DFT results

Task: estimate the HISS result for HfScN(11-20) (space group P3m1) (8.0 Å thick film) (remark: doubtful: it includes the strain energy of another functional's geometry).
Answer: γ_surf 1.94 J m⁻²

Q: What does optB86b-vdW give for Sb substituting for As (site 3 of 3) in Sr2PdNi3As4 (space group P-4m2) (25% Sb)?
A: The density of states within about 0.4 eV of the Fermi energy is 0.594 states/eV per atom.

Q: What does DFT-HSE06 give for a neutral silicon antisite on the aluminum site (SiAl) in Al2GdSi2 (space group P-3m1) (30-atom supercell, referenced to the pure elements) (remark: doubtful: it includes the strain energy of another functional's geometry)?
A: The formation energy is 0.90 eV.

Q: What does DFT-PBEsol give for Ga2SSeTe (space group Cm) (remark: without LO-TO splitting)?
A: The maximum zone-center phonon frequency (no LO-TO splitting) is 319 cm-1.

Q: What does rVV10 give for V2WTaS8 (space group Pmm2)?
A: The a is 3.259 Å, the unit-cell parameter b is 12.20 Å and the c-axis lattice parameter is 5.648 Å.

Task: estimate the DFT-r2SCAN result for Hg3Sr(0001) (space group P63/mmc) (7.6 Å thick film).
Answer: calculated energy gap 0.00 eV

Q: What does DFT-HSE06 give for PtPdGe(10-10) (space group P63mc) (14.2 Å thick film)?
A: The calculated energy gap is 0.00 eV.

Task: estimate the DFT-PBEsol result for a neutral Te vacancy (site 4 of 4) in Zr3SnTe8 (space group P63mc) (24-atom cell).
Answer: density of states within about 0.4 eV of the Fermi energy 0.420 states/eV per atom

Task: estimate the WC result for oP10-chromium tetraboride.
Answer: density of states within about 0.4 eV of the Fermi energy 0.123 states/eV per atom

Task: estimate the r2SCAN+rVV10 result for gamma2-Al8Mn5 (remark: doubtful: it includes the strain energy of another functional's geometry).
Answer: E_f -0.18 eV/atom
Experimentally, it has a formation enthalpy of -40.8 kcal/mol (298 K).

Task: estimate the r2SCAN+D3(BJ) result for S substituting for O (5-fold site) in CaPdO3 (space group Cmcm) (1 in 30).
Answer: calculated maximum bandgap in the neighbourhood of the Fermi energy 1.028 eV and calculated HOMO-LUMO gap 1.028 eV

Task: estimate the PET-MAD-S 1.6 (machine-learned potential) result for Si8C2SnGe5 (space group Fmm2).
Answer: volume 18.7 A^3/atom

Q: What does DFT-PBEsol give for a neutral Zr vacancy (site 1 of 4) in Hf3Zr4CN6 (space group P1) (28-atom cell, from the pure elements)?
A: The formation energy is 3.85 eV.

Task: estimate the DFT-HSE06 result for Tl2MgSiSe4 (space group I-42m).
Answer: E_f -0.75 eV/atom

Task: estimate the DFT-PBEsol result for neutral interstitial oxygen (O_{i}) in InZnAu4Sr (space group I-4m2) (28-atom supercell).
Answer: density of states within about 0.4 eV of the Fermi energy 0.300 states/eV per atom

Task: estimate the DFT-PBEsol result for Mg2Y (space group I41/amd).
Answer: elastic constant C33 44.54 GPa, elastic constant C44 35.51 GPa and Voigt-Reuss-Hill Poisson ratio ν_VRH 0.316

Task: estimate the LMBJ result for CaTiF5 (space group C2/c).
Answer: largest local magnetic moment (spin contribution) 0.922 Bohr magnetons

Q: What does rev-vdW-DF2 give for nickel(II) oxide (NiO) (space group I4/mmm) (remark: doubtful)?
A: The bulk modulus K is 172 GPa.
When NiO (bunsenite, Fm-3m) is measured, the bulk modulus is 195 GPa (adiabatic, compression data refitted with Birch-Murnaghan equation).

Task: estimate the DFT-HSE06 result for Al4GaAs2Sb3(100) (space group I-4m2) (6.3 Å thick film).
Answer: mean nearest-neighbor separation 2.557 Å, distance between the top and bottom atomic planes of the slab 4.861 Å and closest atom–atom distance 2.451 Å

Task: estimate the sX-LDA result for Ta4Ca4SO13 (space group P1) (dopants on nearby sites).
Answer: calculated maximum bandgap in the neighbourhood of the Fermi energy 2.203 eV and calculated HOMO-LUMO gap 2.203 eV

Q: What does SOGGA give for neutral interstitial carbon (C_{i}) in Cu7CaO12 (space group Im-3) (40-atom supercell)?
A: The density of states within about 0.4 eV of the Fermi energy is 0.440 states/eV per atom.

Q: What does DFT-PBEsol give for a silicon-for-germanium substitution (SiGe) in Al2AuBaGe (space group I4mm) (1 out of 5)?
A: The density of states within about 0.4 eV of the Fermi energy is 0.333 states/eV per atom.

Task: estimate the DFT-PBEsol result for a titanium-for-zirconium substitution (TiZr) in HgZr (space group P4/mmm) (1 out of 16) (remark: doubtful).
Answer: ΔE_sub 0.39 eV

Task: estimate the mTASK result for a hafnium-for-magnesium substitution (HfMg) in B1 magnesium selenide (1 out of 16).
Answer: calculated maximum bandgap in the neighbourhood of the Fermi energy 3.243 eV and calculated HOMO-LUMO gap 0.000 eV
In the lab, undoped MgSe (zinc blende, F-43m) shows a band gap of 4.05 eV (300 K).

Task: estimate the DFT-PBEsol result for the (010) surface of Cr2O3 (space group Immm) (5.8 Å film) (remark: not the ground state).
Answer: calculated energy gap 0.00 eV
In the lab, bulk Cr2O3 (R-3c) shows a band gap of 3.4 eV.

Task: estimate the DFT-r2SCAN result for a neutral palladium antisite on the silicon site (PdSi) in palladium silicide (Pd2Si) (space group P4/nmm) (24-atom supercell).
Answer: average outward relaxation of the first-neighbor shell around the defect 0.140 Å and maximum atomic displacement in the host lattice 0.354 Å

Q: What does DFT-r2SCAN give for RhCaSb2(100) (space group P4/nmm) (6.5 Å thick film)?
A: The mean nearest-neighbor separation is 2.840 Å, the distance between the top and bottom atomic planes of the slab is 4.816 Å and the closest atom–atom distance is 2.521 Å.

Q: What does rSCAN give for Br substituting for I in Cr2Se2ClI (space group Pmm2) (1 in 4)?
A: The calculated maximum bandgap in the neighbourhood of the Fermi energy is 0.360 eV and the calculated HOMO-LUMO gap is 0.360 eV.

Task: estimate the DFT-r2SCAN result for AlMg3Pd4 (space group Im-3m).
Answer: calculated energy gap 0.00 eV

Task: estimate the DFT (LDA) result for Ga3InAsPSb2 (space group I212121) (remark: doubtful: it includes the strain energy of another functional's geometry).
Answer: E_f -0.17 eV/atom

Task: estimate the DFT-PBEsol result for a film with its surfaces parallel to the (11-20) planes of Zn3MgTe4 (≈11 Å thick, Te → O substitution at the outermost Te sites).
Answer: CBM depth below vacuum 3.49 eV

Q: What does r2SCAN50 give for an osmium-for-ruthenium substitution (OsRu) in Ru2SrO6 (space group P-31m) (1 out of 6)?
A: The calculated maximum bandgap in the neighbourhood of the Fermi energy is 5.698 eV, the calculated HOMO-LUMO gap is 5.698 eV, the total magnetization of the cell is 0.000 Bohr magnetons and the largest local magnetic moment (spin contribution) is 1.990 Bohr magnetons.
In experiments on undoped Ru2SrO6 (P-31m), the band gap is 0.4 eV (single crystal, 10 K, Ru L3 RIXS).